First-principles data

At the GGA-PBEsol level, orthorhombic Al2Ba3Si2 (Immm) (under biaxial strain of +3% in the (010) plane) shows a lattice constant a of 4.387 Å, a lattice constant b of 4.917 Å, a lattice constant c of 20.44 Å, a density of 3.933 g/cm³, a mean distance to the nearest neighbour of 2.968 Å and a shortest distance from Si to its first shell of neighbours of 2.577 Å. Measurements on Al2Ba3Si2 (Immm) find a = 4.204, b = 5.081, c = 19.57 Å (diffraction, on the paper's own axes).
According to GGA-PBEsol, tetragonal MoW3O12 (P4) has a lattice constant a of 5.224 Å, a lattice constant c of 7.922 Å, a density of 6.448 g/cm³, a mean distance to the nearest neighbour of 1.818 Å, a shortest distance from Mo to its first shell of neighbours of 1.726 Å and a longest distance from Mo to its first shell of neighbours of 1.892 Å.
At the rVV10 level, hexagonal ReMoTe4 (P-6m2) (at a pressure of 2 GPa) shows a lattice constant a of 3.615 Å, a lattice constant c of 13.56 Å, a density of 8.573 g/cm³, a mean distance to the nearest neighbour of 2.741 Å, a shortest distance from Mo to its first shell of neighbours of 2.762 Å and a longest distance from Mo to its first shell of neighbours of 2.762 Å.
According to PBE+D3(BJ), trigonal MoYSe3 (P3m1) (under uniaxial strain of +1.5% in the [11-20] direction) has a lattice constant a of 3.942 Å, a lattice constant c of 9.495 Å, a density of 5.425 g/cm³, a mean distance to the nearest neighbour of 2.555 Å, a shortest distance from Y to its first shell of neighbours of 2.734 Å and a longest distance from Y to its first shell of neighbours of 2.902 Å.
According to GGA-PBEsol, BaSrTi2O6 (Cm) (+1% biaxial strain in the (001) plane) has a lattice constant a of 5.634 Å, a lattice constant b of 5.625 Å, a lattice constant c of 7.797 Å, a density of 5.600 g/cm³, a mean distance to the nearest neighbour of 2.050 Å and a shortest distance from Sr to its first shell of neighbours of 2.644 Å.
At the GGA-PBE level, monoclinic ZnCdMgO3 (Cm) shows a lattice constant a of 12.27 Å, a lattice constant b of 3.392 Å, a lattice constant c of 8.154 Å, a density of 5.041 g/cm³, a mean distance to the nearest neighbour of 2.030 Å and a β of the conventional cell of 103.8 °.
At the GGA-PBEsol level, tetragonal Ni5PtMn2 (P4/mmm) shows a lattice constant a of 5.071 Å, a lattice constant c of 3.571 Å, a density of 10.82 g/cm³ and a mean distance to the nearest neighbour of 2.494 Å.
At the PBE+U level, monoclinic Zr2FeAgF11 (C2/m) shows a lattice constant a of 9.442 Å, a lattice constant b of 7.008 Å, a lattice constant c of 7.866 Å and a β of the conventional cell of 115.9 °.